Computed values

wurtzite AlSb, -2.25% [0001] uniaxial strain by DFT (r2SCAN) -> strain averaged over the two transverse directions 0.437 %
cubic K2ReBr6 (space group Fm-3m), -2% biaxial strain in the (111) plane by DFT (PBE) (remark: not the ground state) -> lattice constant a 10.56 angstrom, density 4.202 g/cm³, mean NN distance 2.786 angstrom, minimum first-shell distance around K 3.691 angstrom, d_max from K to its first coordination shell 3.808 angstrom, ε⊥ (normal to the (111) plane) 1.412 % [observed: unstrained K2ReBr6 (J1_1 type, Fm-3m): density = 4.4 g/cm³ (X-ray density); unstrained K2ReBr6 (face-centred cubic, Fm-3m): a = 10.38 Å]
MgHgSe2 (space group Pm), -0.5% (001) biaxial strain by DFT-LDA -> effective mass of electrons 0.07 m_e
Mg7La (space group P4/mmm), +2% (001) biaxial strain by PBE+SOC -> calculated energy band gap 0.00 eV
Mg4ZrTiO8 (space group C2/m), +3% [001] uniaxial strain by DFT (PBEsol) -> volume 11.4 Å³ per atom
tetragonal WO3 (space group P4/nmm) by DFT (PBEsol) (remark: doubtful: it includes the strain energy of another functional's geometry) -> E − E(P-421m) 5.72 meV per atom
ZrCo3B2 (space group P6/mmm), +2% uniaxial strain along [11-20] by DFT (PBEsol) -> cell parameter along the c axis 2.957 angstrom, density 7.934 g/cm³, mean NN distance 2.161 angstrom, minimum first-shell distance around B 2.033 angstrom, d_max from B to its first coordination shell 2.043 angstrom, strain averaged over the two transverse directions -0.613 % [observed: unstrained ZrCo3B2 (P6/mmm): a = 4.863, c = 3.043 Å (diffraction)]
GeSiO4 (space group C2221) by PBE0@PBE -> calculated energy band gap 6.92 eV
In4AlP5 (space group R3m), +2.4% (10-10) biaxial strain by DFT (PBEsol) -> effective mass of electrons 0.05 m_e
Ti3MoAl8 (space group Imm2) by DFT (r2SCAN) -> electronic DOS in a window of about ±0.4 eV centered on the Fermi energy 0.512 states/eV per atom
WMo3S4Se4 (space group Pm) by PET-OMAD-S+D3(BJ) (machine-learned potential) -> volume 17.6 Å³ per atom
BaCaMn2Bi4 (space group P4mm), +2% (100) biaxial strain by DFT (r2SCAN) (remark: not the ground state; doubtful) -> electronic DOS in a window of about ±0.2 eV centered on the Fermi energy 0.511 states/eV per atom
Ti2Cl3I3 (space group Amm2) by optB88-vdW -> calculated energy band gap 0.00 eV
WMoP2I2 (space group Pmc21), +1% [001] uniaxial strain by r2SCAN+D3(BJ) -> electronic DOS in a window of about ±0.4 eV centered on the Fermi energy 0.548 states/eV per atom, strain energy Es 0.752 meV per atom, uniaxial stress σ (positive in tension) 1.329 GPa
AlGa2N3 (space group P3m1) by DFT-LDA -> formation energy per atom -1.12 eV atom⁻¹
Ni3Zn2Al (space group P4/mmm), -2.4% [110] uniaxial strain by PET-OMAD-S (machine-learned potential) -> volume 11.5 Å³ per atom